Computed values

In the lab, YPo (Fm-3m) shows a volume of 30.53 Å³/atom (diffraction). YPo in R-3m, rhombohedral was studied in TM, where its atomic volume equals 30.9 A^3/atom.

Within DFT-PBEsol, TaScC2 in Pmmn, orthorhombic (-1% [100] uniaxial strain) is found to have an atomic volume of 11.4 A^3/atom.

Within PET-OMAD-S (machine-learned potential), Ba2InTe4 in P21/m is found to have a bulk modulus B0 of 25 GPa.

Within DFT-PBEsol, PbLi2MgS4 in I-42m, tetragonal is found to have a volumetric mass density of 3.473 g/cm3, an avg. NN distance rNN of 2.419 Å, a cell parameter a of 5.616 Å, a cell parameter along the c axis of 11.33 Å and a mean distance between the lead site and the 4 closest atoms of 2.505 Å.

Within DFT (r2SCAN), GaPu in I4/mmm, tetragonal is found to have an atomic volume of 22.2 A^3/atom.

Fe7Ni in P2/m was studied in HSE12s, where its net magnetic moment μ equals 2.63 μ_B/atom.

InWO4 in P-3m1, trigonal (-3% (10-10) biaxial strain, out-of-plane dimension fixed) was studied in DFT (r2SCAN) (remark: doubtful), where its harmonic mean of the directional hole effective masses equals 4.528 mₑ.

AlCr2ScO6 in R3, rhombohedral (+1.6% [0001] uniaxial strain) was studied in hybrid DFT (HSE06), where its theoretical Eg equals 4.40 eV.